{"formula": "NbSe2", "case": "two-dimensional crystal, in-plane strain: +2.4%, biaxial", "xc": "GFN1-xTB (tight binding)", "remark": "without LO-TO splitting", "top optical phonon [cm⁻¹]": 242}
{"formula": "ZrAl3-type Pd3Tl", "sg": "I4/mmm", "case": "+1.5% biaxial strain in the (110) plane, other dimensions held", "xc": "DFT-PBEsol", "remark": "doubtful", "density of states within about 0.2 eV of the Fermi level [states/eV per atom]": 0.366}
{"formula": "Ge7Si6Sn", "sg": "R3, No. 146", "xc": "GFN1-xTB (tight binding)", "lowest optical phonon at the zone centre (negative if imaginary) [cm⁻¹]": 67.00}
{"formula": "cubic perovskite CuLaO3", "case": "input structure in space group P4/mmm", "xc": "DFT-PBEsol", "volume [Å³ per atom]": 11.2, "expt.": "CuLaO3 (P4/mmm): volume = 11.59 Å³/atom (diffraction)"}
{"formula": "GeMoSi5W2", "sg": "Cm, No. 8", "xc": "DFT-PBEsol", "volume [Å³ per atom]": 13.6}
{"formula": "ordered Ga0.8Al0.2Sb", "sg": "I-4, No. 82", "xc": "DFT-PBE", "volume [Å³ per atom]": 30.0}
{"formula": "AgCu", "sg": "P4/mmm, No. 123", "case": "under uniaxial strain of +1.5% in the [001] direction", "xc": "DFT-r2SCAN", "remark": "doubtful: the k-mesh, or the interpolation on it, may be too coarse", "energy relative to the unstrained cell [meV/atom]": 0.669, "uniaxial stress, positive in tension [GPa]": 1.104}
{"formula": "RhTe", "sg": "P63mc, No. 186", "xc": "PET-OMAD-S (machine-learned potential)", "shear modulus (Hill average) [GPa]": 7.84, "Young's modulus (Hill average) [GPa]": 22.74, "energy relative to the P63/mmc structure [meV/atom]": 283.9}
{"formula": "Hg2TeS", "sg": "Cm", "xc": "B3LYP", "theoretical smallest direct gap [eV]": 0.576}
{"formula": "Mo3NiTi2", "sg": "Cm, No. 8", "xc": "DFT-PBE", "volume [Å³ per atom]": 15.3}
{"formula": "cubic Laves phase Al2Dy", "xc": "CHGNet 0.3.0 (machine-learned potential)", "volume [Å³ per atom]": 20.3}
{"formula": "BaGd", "sg": "Pm-3m", "case": "+2% biaxial strain in the (001) plane, other dimensions held", "xc": "DFT-PBE", "theoretical band gap [eV]": 0.00}